DFT results

Zr2NbCN2 (Imm2), (010) surface, 9.0 Å film by r²SCAN+rVV10 => work function 2.69 eV
MgBC (P-6m2, no. 187), (11-20) slab, film thickness 10.0 Å by PW91 => work function 3.41 eV
TaMoSe4, Cl substituting for Se (next to 1 Mo and 2 Ta) in a sheet, 1 in 24 by GGA-PBE => work function 5.33 eV
graphite (C) (P6<sub>3</sub>/mmc, no. 194), nanosheet, 1L by LDA (remark: doubtful) => work function 4.55 eV [measured: C (P63/mmc): work function = 4.8 eV (film, 7 layers, Kelvin probe force microscopy in ultra-high vacuum)]
1T-TiSe<sub>2</sub> (P-3m1, no. 164), nanosheet, 2 monolayers by LDA => work function 5.49 eV
Sc<sub>2</sub>Ni<sub>2</sub>Sn (P4/mbm, no. 127), (100) slab, film thickness 7.1 Å by GGA-PBE => work function 3.45 eV
HfVO4, (010) film, about 13 Å thick ({110} on the underlying tetragonal axes), with Se for the outermost O by r²SCAN => work function 5.50 eV
NbP (I41md), (110) surface, 7.0 Å film by GGA-PBE => work function 3.98 eV
Sc3In (Pm-3m), (111) surface, 10.3 Å film by GGA-PBEsol => work function 3.81 eV
AlB2-type CrB<sub>2</sub> (P6/mmm, no. 191), (11-20) slab, film thickness 5.9 Å by r²SCAN => work function 5.51 eV [measured: CrB2 (P6/mmm): work function = 3.2 eV (298 K)]
HfTa2Si6 (C222), (001) surface, 19.9 Å film by GGA-PBEsol => work function 4.25 eV
α-Ti (P6<sub>3</sub>/mmc, no. 194), (11-20) slab, film thickness 10.3 Å by GGA-PBE => work function 3.20 eV [measured: Ti (P63/mmc): work function = 4.33 eV (approximate)]
ZrB<sub>12</sub> (Fm-3m, no. 225), (001) slab, film thickness 11.1 Å by GGA-PBEsol => work function 5.31 eV
LaCu2Si2 (I4/mmm), (100) surface, 6.2 Å film by r²SCAN => work function 3.86 eV
Ni2GeSi (Pmm2), (110) surface, 9.1 Å film by r²SCAN => work function 4.74 eV
TiRh (P-6m2, no. 187), (11-20) slab, film thickness 10.0 Å by GGA-PBE => work function 3.91 eV